| crystal | space group | theory | average volume per atom [Å^3/atom] | experimental value |
|---|---|---|---|---|
| MgZnO2 | P-6m2 | rigid-ion Morse (force field) | 11.0 | - |
| Al2B2PN3 | P-6m2 | rVV10 | 12.6 | - |
| NiPtSi2 | Pmn21 | DFT (PBEsol) | 13.4 | - |
| zinc-blende cadmium monosulfide | F-43m | DFT (PBEsol) | 24.8 | volume 24.81 Å³/atom (diffraction) |